Calculated properties

W2Nb(10-10) slab (P-3m1), 7.8 Å film / HSE06 / work function: 3.90 eV
FrLuSe2 (R-3m), (11-20) surface, 10.3 Å film / HSE06 / electron affinity: 1.85 eV
beta-tellurium trioxide, substitutional Y impurity at the Te site, 1 in 8 / vdW-DF-cx / net spin moment of the cell: 3 μB / largest spin moment on one atom: 0.234 μB
RhRu4Sc5(110) slab (P4/mmm), 9.0 Å film / HISS / calculated band gap: 0.00 eV
B2 zirconium cobalt(110) slab (Pm-3m), 6.7 Å film / PBEsol+DMFT (remark: not the ground state) / largest lasting moment of a d shell in the paramagnet: 0.370 μB / largest instantaneous moment of a d shell: 1.515 μB / mass enhancement of the quasiparticles: 1.386
Cs3CuF6 (P-1) / PBEsol+DMFT / largest lasting moment of a d shell in the paramagnet: 1.811 μB / largest instantaneous moment of a d shell: 1.855 μB
SrCuSeF (P4/nmm), Sb substituting for Se, 1 in 8 / PBEsol (remark: doubtful) / net spin moment of the cell: 0.330 μB / largest spin moment on one atom: 0.047 μB
CoNi3GeSi3 (Pmm2), Ag substituting for Ni (10-fold site), 1 in 12 / MACE-MPA-0 (machine-learned potential) / substitution energy: 2.23 eV
Hf4S4Se3Te (P3m1), substitutional As impurity at the S site (site 1 of 4), 1 in 12 / LDA (remark: doubtful: it includes the strain energy of another functional's geometry) / substitution energy: 2.44 eV
PtLa6Se3S2 (P-1), neutral Se vacancy (site 2 of 2), 36-atom cell / r²SCAN / mean outward shift of the defect site's first shell of neighbours: -0.001 Å / largest shift of a host atom: 0.031 Å
Na6MgSn2 (C2/m), (010) surface, 10.9 Å film / r²SCAN / density of states within about 0.2 eV of the Fermi level: 0.165 states/eV per atom
V4Li2Na2SeS7 (Cm) / PBEsol / volume: 15.2 Å³ per atom
Ni3CoFe2(010) slab (Cmmm), 10.4 Å film / WC / magnetic moment: 1.55 μB per atom
Pd2AuZn, (110) film, about 9 Å thick / PBEsol / work function: 5.10 eV
CoPt3Fe4 (P-1) / HSE06 / magnetic moment: 2.01 μB per atom
La2MgCa (P4/mmm), substitutional Ta impurity at the Ca site, 1 in 8 / LDA (remark: doubtful: it includes the strain energy of another functional's geometry) / substitution energy: 1.88 eV
ordered InP0.25Sb0.75 (R3m), neutral Sb vacancy (site 2 of 3), 32-atom cell / PBEsol / density of states within about 0.4 eV of the Fermi level: 0.179 states/eV per atom
titanium dioxide-II (Pbcn), substitutional Fe impurity at the Ti site, 1 in 8 / PBEsol+DMFT / largest lasting moment of a d shell in the paramagnet: 3.795 μB / largest instantaneous moment of a d shell: 3.918 μB
CdHg2Se2Te (Cmc21) / HSE06 / calculated smallest direct gap: 0.448 eV / hole mass (harmonic mean over directions): 0.170 m_e
GaIr2TiLa (I-4m2) / PET-OMat-S (machine-learned potential) / bulk modulus: 131 GPa
MgScHfFe (P4mm), neutral Hf-on-Fe antisite, 32-atom cell, from the pure elements / r²SCAN / formation energy: 1.97 eV
Sr2Ba2Sb2O (I4/mmm) / HSE06 / calculated widest gap near the Fermi level: 1.136 eV / calculated gap between filled and empty levels: 1.136 eV
Ga2SeTe2 (Cm) / r²SCAN / lattice constant a: 7.269 Å / lattice constant b: 12.24 Å / lattice constant c: 4.145 Å
stannite Cu2HgSnSe4 (I-42m) / r²SCAN / volume: 24.7 Å³ per atom; vs experiment: volume 24.25 Å³/atom (diffraction)